formula & space group & case & method & result & measured \\
\hline
BaLuTe$_2$Br & #123 & - & PBEsol & elastic constant C13 13.13 GPa; elastic constant C33 98.51 GPa; elastic constant C44 12.02 GPa; Poisson's ratio (Hill average) 0.285; longitudinal speed of sound in a polycrystal 3.358 km/s; transverse speed of sound in a polycrystal 1.842 km/s & - \\
GaBP$_2$ & #115 & - & r2SCAN & elastic constant C13 69.27 GPa; elastic constant C33 238.6 GPa; elastic constant C44 107.0 GPa; Poisson's ratio (Hill average) 0.196; Vickers hardness (empirical estimate) 13.74 GPa; longitudinal speed of sound in a polycrystal 7.979 km/s & - \\
Ni$_3$Au & #194 & fixed Ni$_3$In cell & r2SCAN & elastic constant C13 120.7 GPa; elastic constant C33 289.2 GPa; elastic constant C44 54.65 GPa; largest spin moment on one atom 0.722 μB; Poisson's ratio (Hill average) 0.371; longitudinal speed of sound in a polycrystal 4.260 km/s & - \\
germanium monotelluride (GeTe) & #194 & - & r2SCAN & elastic constant C13 36.89 GPa; elastic constant C33 98.61 GPa; elastic constant C44 46.30 GPa; Poisson's ratio (Hill average) 0.242; longitudinal speed of sound in a polycrystal 3.846 km/s; transverse speed of sound in a polycrystal 2.243 km/s & GeTe (R3m): longitudinal speed of sound 3.437 km/s; GeTe (rhombohedral, R3m): Poisson's ratio 0.25 (ceramic, 300 K, derived from ultrasonic sound velocities), transverse speed of sound 1.959 km/s (ceramic, 300 K, ultrasonic flaw detector) \\
ScCrFe$_2$C & #123 & - & PBEsol & elastic constant C13 116.0 GPa; elastic constant C33 426.9 GPa; elastic constant C44 69.75 GPa; Poisson's ratio (Hill average) 0.306; longitudinal speed of sound in a polycrystal 7.334 km/s; transverse speed of sound in a polycrystal 3.879 km/s & - \\
TaCu$_2$ & #139 & - & r2SCAN & elastic constant C13 169.2 GPa; elastic constant C33 190.6 GPa; elastic constant C44 113.0 GPa; Poisson's ratio (Hill average) 0.376; longitudinal speed of sound in a polycrystal 4.437 km/s; transverse speed of sound in a polycrystal 1.978 km/s & - \\
BaCaBiBr & #166 & fixed BaCaSbBr cell & PBEsol & elastic constant C13 24.44 GPa; elastic constant C33 41.84 GPa; elastic constant C44 19.38 GPa; Poisson's ratio (Hill average) 0.321; longitudinal speed of sound in a polycrystal 3.112 km/s; transverse speed of sound in a polycrystal 1.599 km/s & - \\
Ti$_2$TaAl & #123 & - & PBEsol & elastic constant C13 101.0 GPa; elastic constant C33 188.1 GPa; elastic constant C44 86.63 GPa; Poisson's ratio (Hill average) 0.320 & - \\
TiCoIrAl & P4222 & on the lattice of TiCoNiAl & PBEsol & elastic constant C13 269.3 GPa; elastic constant C33 336.3 GPa; elastic constant C44 147.5 GPa; largest spin moment on one atom 0.713 μB; Poisson's ratio (Hill average) 0.360; longitudinal speed of sound in a polycrystal 6.059 km/s & - \\
CdMnSi & P4/nmm & on the lattice of MgMnSi & r2SCAN & elastic constant C13 45.64 GPa; elastic constant C33 183.7 GPa; elastic constant C44 32.45 GPa; largest spin moment on one atom 2.633 μB; Poisson's ratio (Hill average) 0.221; longitudinal speed of sound in a polycrystal 4.186 km/s & - \\
CaCdPH & #166 & - & PBEsol & elastic constant C13 29.14 GPa; elastic constant C33 81.33 GPa; elastic constant C44 40.29 GPa; Poisson's ratio (Hill average) 0.221; longitudinal speed of sound in a polycrystal 5.070 km/s; transverse speed of sound in a polycrystal 3.034 km/s & - \\
NiAgIr$_6$ & #123 & fixed PtAgIr$_6$ cell & r2SCAN & elastic constant C13 194.9 GPa; elastic constant C33 381.0 GPa; elastic constant C44 133.5 GPa; largest spin moment on one atom 1.068 μB; Poisson's ratio (Hill average) 0.302; longitudinal speed of sound in a polycrystal 4.680 km/s & - \\